Computed values

## orthorhombic BaSi2 (space group Pnma)
r2SCANh results
calculated widest DOS gap near the Fermi level EF: 1.465 eV
calculated energy gap between occupied and unoccupied states: 1.465 eV
lab value: band gap 1.3 eV (orthorhombic, BaSi2 type, 300 K, indirect; one of two listed values)

## hafnium titanium sulfide Hf3TiS8 (space group P2)
HISS results
calculated widest DOS gap near the Fermi level EF: 1.705 eV
calculated energy gap between occupied and unoccupied states: 1.705 eV

## LaLiC2N4 (space group P2_1/m)
HSE06 results
calculated widest DOS gap near the Fermi level EF: 4.306 eV
calculated energy gap between occupied and unoccupied states: 4.306 eV

## wolframite-type MoMgO4 (space group P2/c), Te(Mo) defect, 1 in every 4 substituted
HSE06 results
calculated widest DOS gap near the Fermi level EF: 4.141 eV
calculated energy gap between occupied and unoccupied states: 4.141 eV
lab value: undoped MoMgO4 (C2/m): band gap 4.97 eV (single crystal, optical absorption edge)

## strontium aluminum niobium oxide Sr2AlNbO6 (space group Fm-3m)
DD-RSH-CAM results
calculated widest DOS gap near the Fermi level EF: 5.898 eV
calculated energy gap between occupied and unoccupied states: 5.898 eV

## ZnCN2 (space group I-42d), Cd(Zn) defect, 1 in every 12 substituted
HSE06 results
calculated widest DOS gap near the Fermi level EF: 4.666 eV
calculated energy gap between occupied and unoccupied states: 4.666 eV
lab value: undoped ZnCN2 (I-42d): band gap 4.32 eV (indirect gap)

## Sn3Zr2S5Se5 (space group P3m1), Cl(S) defect (site 3 of 5), 1 in every 15 substituted
HSE06+D3(BJ) results
remark: doubtful
calculated widest DOS gap near the Fermi level EF: 0.759 eV
total spin magnetic moment of the cell: 0.500 μ_B
maximum spin magnetic moment on a single atom: 0.099 μ_B

## HfGe3O8 (space group C2/m), In(Ge) defect (site 2 of 2), 1 in every 9 substituted
HSE06 results
remark: doubtful: a missing or small moment may come from starting with too little spin, or none
calculated widest DOS gap near the Fermi level EF: 3.746 eV
calculated energy gap between occupied and unoccupied states: 0.000 eV